DFT results

Al5Co4Ru (Cmmm) was studied in MACE-MPA-0 (machine-learned potential), where its volume per atom equals 12.0 A^3/atom.

Within vdW-DF-cx, Bi2Na2O2SSe (Cmm2) (ordered Cmm2 structure) (remark: doubtful: it includes the strain energy of another functional's geometry) is found to have an E_f of -1.04 eV/atom.

Within GGA-PBEsol, BaSrLa2CoTe2O12 (R3) is found to have a net magnetization of 0.16 μB/atom.

Measurements on Bi3S3O2 (I4/mmm) at ambient pressure find a volume of 20.31 Å³/atom (diffraction). Bi3S3O2 (I4/mmm) (at 4 GPa) was studied in PET-OMAD-S+D3(BJ) (machine-learned potential), where its volume per atom equals 18.6 A^3/atom.